DFT results

S (Cmme, #67) by HSE06+D3 (remark: without LO-TO splitting) -> highest Γ-point phonon frequency 774 cm^-1; vs experimental value: S (orthorhombic (rhombic), Fddd): highest zone-centre phonon 477 cm⁻¹ (100 K, Raman-active Ag internal mode, Raman scattering)
Bi₂S₃ (R-3m, #166) by r²SCAN+D3(BJ) (remark: without LO-TO splitting) -> highest Γ-point phonon frequency 270 cm^-1
WTa₅ (C2/m, #12) by HSE06 (remark: without LO-TO splitting) -> highest Γ-point phonon frequency 169 cm^-1
NiHfSi₄ (R-3m, #166) by PET-OMat-S (machine-learned potential) (remark: without LO-TO splitting) -> highest Γ-point phonon frequency 393 cm^-1
Li2InGaSe4 (I-4) by PET-OMat-S+D3(BJ) (machine-learned potential) (remark: without LO-TO splitting) -> highest Γ-point phonon frequency 383 cm^-1
ordered Zn₀.₅Hg₀.₅Se (P3m1, #156) by LDA (remark: without LO-TO splitting) -> highest Γ-point phonon frequency 230 cm^-1
IrMo₃Zr₂ (R-3m, #166) by PBEsol (remark: without LO-TO splitting) -> highest Γ-point phonon frequency 308 cm^-1
Ge5SSeTe3 (Cm), +2% biaxial strain in the (001) plane, other dimensions held by PET-OMAD-S (machine-learned potential) (remark: without LO-TO splitting) -> highest Γ-point phonon frequency 232 cm^-1
HgNa₂S₂ (I4/mmm, #139) by r2SCAN (remark: without LO-TO splitting) -> highest Γ-point phonon frequency 372 cm^-1
K₂GeClBr₃ (Immm, #71) by r2SCAN (remark: without LO-TO splitting) -> highest Γ-point phonon frequency 131 cm^-1
ZnPd₂MgBa (I-4m2, #119) by PBEsol (remark: without LO-TO splitting) -> highest Γ-point phonon frequency 259 cm^-1
TiCu₂Sr₂Se₅ (C2/m, #12) by MACE-MPA-0 (machine-learned potential) (remark: without LO-TO splitting) -> highest Γ-point phonon frequency 194 cm^-1
W₂Sc₃Se (Immm, #71) by PBEsol (remark: without LO-TO splitting) -> highest Γ-point phonon frequency 390 cm^-1
HfZnO₃ (R3c, #161) by SevenNet-l3i5 (machine-learned potential) (remark: without LO-TO splitting) -> highest Γ-point phonon frequency 727 cm^-1
InGaS3 (Cmc21), +1.5% biaxial strain in the (010) plane by HSE06+D3 (remark: without LO-TO splitting) -> highest Γ-point phonon frequency 384 cm^-1
TaHf₃C₄ (Pmmm, #47) by PBEsol (remark: without LO-TO splitting) -> highest Γ-point phonon frequency 683 cm^-1
Ga₂ZnCoLa (I-4m2, #119) by HSE06 (remark: without LO-TO splitting) -> highest Γ-point phonon frequency 208 cm^-1
δ-GaSe, +2% strain along the [11-20] axis, no transverse cell relaxation by r²SCAN+D3(BJ) (remark: without LO-TO splitting) -> highest Γ-point phonon frequency 306 cm^-1; vs experimental value: unstrained GaSe (P-6m2): highest zone-centre phonon 306 cm⁻¹ (Raman)
B19 RhMo, [100]–[001] shear strain: +4.5% by HSE06 (remark: without LO-TO splitting) -> highest Γ-point phonon frequency 249 cm^-1
SnZn₃O (Pm-3m, #221) by PBEsol (remark: without LO-TO splitting) -> highest Γ-point phonon frequency 257 cm^-1
Ni3Si (Pm-3m), +2.25% shear strain between [110] and [001] by BEEF-vdW (remark: without LO-TO splitting) -> highest Γ-point phonon frequency 322 cm^-1
Cd3Sn3S2Se4 (P-3m1), on the lattice of Pb3Sn3S2Se4 by PBEsol (remark: without LO-TO splitting) -> highest Γ-point phonon frequency 184 cm^-1
W₅Ta (Cmmm, #65), P = 6 GPa by EAM (force field) (remark: without LO-TO splitting) -> highest Γ-point phonon frequency 234 cm^-1
rutile GeO₂ (P4₂/mnm, #136), [001]–[100] shear strain: +1.8% by PBEsol (remark: without LO-TO splitting) -> highest Γ-point phonon frequency 817 cm^-1; vs experimental value: unstrained GeO2 (rutile-type, P42/mnm): highest zone-centre phonon 873 cm⁻¹ (300 K, micro-Raman spectroscopy)
Hg₆SSe₄Te (P3m1, #156) by r2SCAN (remark: without LO-TO splitting) -> highest Γ-point phonon frequency 245 cm^-1
CdZnBe₂S₄ (Pm, #6) by optPBE-vdW (remark: without LO-TO splitting) -> highest Γ-point phonon frequency 554 cm^-1
V₂ZrHfSi₂ (I4mm, #107), at the lattice parameters of HfZrNb₂Si₂ by PBEsol (remark: without LO-TO splitting) -> highest Γ-point phonon frequency 327 cm^-1
GaHgBr₄ (P-1, #2), P = 4.5 GPa by HSE06+D3(BJ) (remark: without LO-TO splitting) -> highest Γ-point phonon frequency 313 cm^-1
Cu₂Nb (I4/mmm, #139), at the lattice parameters of NbPt₂ by r2SCAN (remark: without LO-TO splitting) -> highest Γ-point phonon frequency 184 cm^-1
GeS2 (I-42d), -1.2% biaxial strain in the (110) plane by MACE-MPA-0 (machine-learned potential) (remark: without LO-TO splitting) -> highest Γ-point phonon frequency 355 cm^-1
ordered Mg₀.₆Zn₀.₄Te (I-4m2, #119), uniaxially strained by +1.5% along [001] by r2SCAN (remark: without LO-TO splitting) -> highest Γ-point phonon frequency 299 cm^-1
MoCs₂F₅ (P4/mmm, #123) by HISS (remark: not the ground state; without LO-TO splitting) -> highest Γ-point phonon frequency 518 cm^-1